Computed values

Task: estimate the r2SCAN meta-GGA result for V6MnCo (space group Cmmm, #65) (at a pressure of 7.5 GPa).
Answer: lattice constant a 5.745 Å, lattice constant b 17.23 Å, lattice constant c 5.746 Å, density 7.349 g/cm³, mean distance to the nearest neighbour 2.478 Å and shortest distance from V to its first shell of neighbours 2.468 Å

Task: estimate the r2SCAN meta-GGA result for ordered Mg0.25Hg0.75S0.25Te0.75 (space group R3m, #160) (at the lattice parameters of MgCd3STe3).
Answer: theoretical band gap 0.00 eV

Task: estimate the GLLB-SC result for ordered SrCaSi0.5Ge0.5 (space group Imma, #74) (-3% biaxial strain parallel to (001)).
Answer: electron effective mass 0.44 m_e

Task: estimate the WC result for CuO2F (space group C222_1, #20) (remark: doubtful: it includes the strain energy of another functional's geometry).
Answer: formation energy -0.80 eV/atom

Task: estimate the TPSSh result for Sc2CuGaO5 (space group P3m1, #156) (remark: doubtful: the run may have ended in a false, metastable or unconverged electronic or spin state).
Answer: theoretical band gap 0.27 eV

Task: estimate the HSE06 hybrid DFT result for LaNa3Se3 (space group R-3, #148).
Answer: theoretical band gap 3.53 eV

Q: What does DFT (PBEsol) give for PdFeO2 (space group R-3m, #166) (at the lattice parameters of PdCoO2)?
A: The density of states within about 0.2 eV of the Fermi level is 0.938 states/eV per atom, the mean Fermi velocity is 1.620 10⁵ m/s, the spin polarisation near the Fermi level is -84.56 % and the largest spin moment on one atom is 1.019 μB.

Q: What does DFT (PBEsol) give for Ca3NbN3 (space group Cmcm, #63)?
A: The lattice constant a is 8.704 Å, the lattice constant b is 10.53 Å, the lattice constant c is 5.102 Å, the density is 3.623 g/cm³ and the mean distance to the nearest neighbour is 2.149 Å.

Experimentally, unstrained YNbO4 (C2/c) has a band gap of 4.4 eV (transmittance).
Q: What does GLLB-SC give for M-YNbO4 (sheared by +1.12% between the [100] and [010] axes)?
A: The theoretical band gap is 6.32 eV.

Q: What does EAM (force field) give for WAu3 (space group Pmmn, #59) (+1.5% strain along the [010] axis, no transverse cell relaxation)?
A: The energy relative to the unstrained cell is 2.363 meV/atom and the uniaxial stress, positive in tension is 2.806 GPa.

Task: estimate the r2SCAN meta-GGA result for ordered HgSnAs0.5Sb1.5 (space group P1, #1).
Answer: density of states within about 0.4 eV of the Fermi level 0.092 states/eV per atom

Task: estimate the r2SCAN meta-GGA result for Fe3CoNi12 (space group P4/mmm, #123).
Answer: density of states within about 0.4 eV of the Fermi level 0.746 states/eV per atom, spin polarisation near the Fermi level -61.83 % and largest spin moment on one atom 3.172 μB

Task: estimate the PET-OMAD-S (machine-learned potential) result for BeHgSiSe4 (space group I-4, #82) (at the lattice parameters of BeHgGeSe4).
Answer: bulk modulus 39 GPa

Task: estimate the r²SCAN+rVV10 result for ordered SnSe1.5Te0.5 (space group P3m1, #156).
Answer: density 6.155 g/cm³, mean distance to the nearest neighbour 2.833 Å, lattice constant a 3.892 Å, lattice constant c 12.38 Å and mean distance from the Sn site to its 6 nearest neighbours 2.930 Å

Q: What does r2SCAN meta-GGA give for CdSnN2 (space group I-42d, #122)?
A: The density is 6.855 g/cm³, the mean distance to the nearest neighbour is 2.122 Å, the lattice constant a is 5.090 Å, the lattice constant c is 9.691 Å and the mean distance from the Cd site to its 4 nearest neighbours is 2.278 Å.

Task: estimate the PET-OMAD-S (machine-learned potential) result for Al7N3P3As (space group Imm2, #44).
Answer: bulk modulus 114 GPa

Q: What does r²SCAN+D3(BJ)-ATM give for C4H10N4O2 (space group P2_1/c, #14) (remark: doubtful)?
A: The hole mass (harmonic mean over directions) is 5.695 m_e.

Q: What does SevenNet-l3i5 (machine-learned potential) give for SbInO3 (space group Pnma, #62)?
A: The formation energy is -1.36 eV/atom.

Q: What does TPSS give for Ba3CdO4 (space group Cmmm, #65)?
A: The electron effective mass is 0.34 m_e.

Task: estimate the r2SCAN meta-GGA result for ordered Hf0.5Ti0.5ZrO (space group P1, #1) (at a pressure of 1.5 GPa).
Answer: volume 14.8 Å³/atom

Task: estimate the WC result for BaAg2 (space group P6/mmm, #191).
Answer: theoretical band gap 0.00 eV

Q: What does PET-OMat-S (machine-learned potential) give for LaMn12 (space group I4/mmm, #139) (remark: without LO-TO splitting)?
A: The highest zone-center phonon is 285 cm-1.

Task: estimate the DFT (PBEsol) result for RhPt5 (space group Cmmm, #65).
Answer: volume 14.8 Å³/atom

Q: What does r2SCAN meta-GGA give for ordered CaBiO2I0.25Br0.75 (space group Cm, #8)?
A: The hole mass (harmonic mean over directions) is 1.870 m_e.